Computed values

[rev-vdW-DF2] MnPTe3 [C2/m]: formation energy = 0.00 eV per atom
[PBE+D3(BJ)] Ga2AlN3 [P3m1], biaxial ε_∥ = +1%, (0001) plane: calculated smallest direct gap = 2.138 eV [lab value: Ga2AlN3 (alloy, P63mc): band gap 4.09 eV (film, photoluminescence peak)]
[PBE] cubic SrVO3 [Pm-3m], at 12 GPa (remark: doubtful): net magnetic moment = 0.07 μB per atom
[HSE06] Ba2SrTi3O9 [P4mm], biaxial ε_∥ = +3%, (100) plane: calculated band gap = 3.32 eV
[rigid-ion Morse (force field)] ilmenite-type MnGeO3, at p = 20 GPa: volume = 9.6 Å³ per atom [lab value: MnGeO3 (Pbca) at ambient pressure: volume 12.20 Å³/atom (diffraction)]
[PET-OMAD-S (machine-learned potential)] Bi2O2Te [I4/mmm]: volume = 19.8 Å³ per atom
[GW (G0W0@PBE)] Nowotny–Juza LiZnP, biaxial ε_∥ = +1%, (001) plane: calculated smallest direct gap = 2.085 eV
[PBEsol] AlInMnNi [P4/mmm], biaxial ε_∥ = +1%, (001) plane: density of states within about 0.2 eV of the Fermi level = 0.558 states/eV per atom, spin polarisation near the Fermi level = -2.27 %, largest spin moment on one atom = 2.474 μB, energy relative to the unstrained cell = 1.024 meV/atom, mean in-plane stress, positive in tension = 1.316 GPa